DFT results

r2SCAN meta-GGA run on Cs4Cu4Te3Se (Cm), -4.5% axial strain along [100] at fixed cross-section finished: calculated min. direct gap = 1.740 eV
LDA (VWN) run on CsK2OCl (P4/mbm), fixed RbK2OCl cell finished: calculated min. direct gap = 0.381 eV
GGA-PBEsol run on Ba2MgTeO6 (Fm-3m) finished: calculated min. direct gap = 2.087 eV
optB88-vdW run on Ca2BiBr (R-3m) finished: calculated min. direct gap = 0.613 eV
GGA-PBEsol run on In2AlAsSb2 (I-4m2) (remark: doubtful: the gap is so narrow that the bands may be crossed or inverted) finished: calculated min. direct gap = 0.038 eV
TPSSh run on Li2TlPO4 (I-42m) finished: calculated min. direct gap = 4.255 eV
CAM-B3LYP run on BeMg3Te4 (Cm), under uniaxial strain of -1% in the [010] direction finished: calculated min. direct gap = 5.922 eV
MGGAC run on Al5PAs4 (Imm2) finished: calculated min. direct gap = 2.282 eV
GGA-PBEsol run on ScAuO2 (P63/mmc), biaxially strained by -1% in the (0001) plane finished: calculated min. direct gap = 1.885 eV
SCAN0 run on ferroelectric LiTaO3, biaxially strained by +0.8% in the (10-10) plane finished: calculated min. direct gap = 6.362 eV; vs measured: unstrained LiTaO3 (R3c): smallest direct gap = 4.9 eV (298 K)
HISS+SOC run on SrLiSb (P-6m2), fixed SrLiBi cell finished: calculated min. direct gap = 1.606 eV
GGA-PBEsol run on Tl3SO4F (P-43m), fixed Cs3SO4F cell finished: calculated min. direct gap = 2.630 eV
PBEsol+U run on GaPO4 (I-4) finished: calculated min. direct gap = 5.081 eV; vs measured: GaPO4 (P3121): band gap = 7.1 eV
GW (G0W0 from HSE06) run on Ba2CdB2O6 (C2/m), under uniaxial strain of +2% in the [010] direction finished: calculated min. direct gap = 5.910 eV
DD-r2SCANH run on sinoite (Si2N2O), biaxially strained by -1.6% in the (100) plane finished: calculated min. direct gap = 8.325 eV
r2SCAN meta-GGA run on BiMoN3 (Cmcm) finished: calculated min. direct gap = 1.226 eV
HLE17 run on InAsS4 (I-4), fixed InPS4 cell finished: calculated min. direct gap = 2.572 eV
SOGGA run on Au2GeSiS4 (Fmm2) finished: calculated min. direct gap = 0.894 eV
HISS run on BeZn4S4Te (R3m), -1.2% uniaxial strain along [11-20] finished: calculated min. direct gap = 1.489 eV, E_strain = 0.891 meV/atom, applied uniaxial stress (σ > 0 for tension) = -1.181 GPa
HSE06 hybrid DFT run on ZnSiP2 (P-4m2) finished: calculated min. direct gap = 1.494 eV; vs measured: ZnSiP2 (I-42d): smallest direct gap = 3.03 eV (80 K, thermoreflection)
r2SCAN meta-GGA run on Lu2TaBiO8 (C2) finished: calculated min. direct gap = 2.019 eV
r2SCAN0 run on Pb7SnSe8 (Fm-3m), fixed Pb7SnS8 cell finished: calculated min. direct gap = 0.568 eV
GW (G0W0 from r2SCAN) run on Cu3NbSe2Te2 (Cmm2) finished: calculated min. direct gap = 2.197 eV
CAM-B3LYP run on FrKF2 (R-3m), -3.6% biaxial strain in the (0001) plane finished: calculated min. direct gap = 10.31 eV
r2SCAN meta-GGA run on Ga2S3 (R-3c) finished: calculated min. direct gap = 1.251 eV; vs measured: Ga2S3 (Cc): band gap = 2.8 eV
DD-PBE0 run on Bi5SbWO12 (P1), +4.5% biaxial strain in the (010) plane, other dimensions held finished: calculated min. direct gap = 3.865 eV
r2SCAN meta-GGA run on SnGe3Si2N8 (R-3m) finished: calculated min. direct gap = 1.819 eV
HSEsol run on HfSnPtSe6 (R3), biaxially strained by -2.4% in the (0001) plane finished: calculated min. direct gap = 1.812 eV
r2SCAN meta-GGA run on Ca2CO4 (Pnma) finished: calculated min. direct gap = 4.380 eV
r2SCAN meta-GGA run on AlSiCN (P3m1), at a pressure of 4 GPa finished: calculated min. direct gap = 4.981 eV
DD-r2SCANH run on ε-Bi2O3, biaxially strained by -1.5% in the (100) plane finished: calculated min. direct gap = 3.775 eV; vs measured: unstrained Bi2O3 (β, tetragonal, P-421c): band gap = 2.58 eV
HSE06+D3(BJ) run on ScSnTe3 (P-31m) finished: calculated min. direct gap = 0.904 eV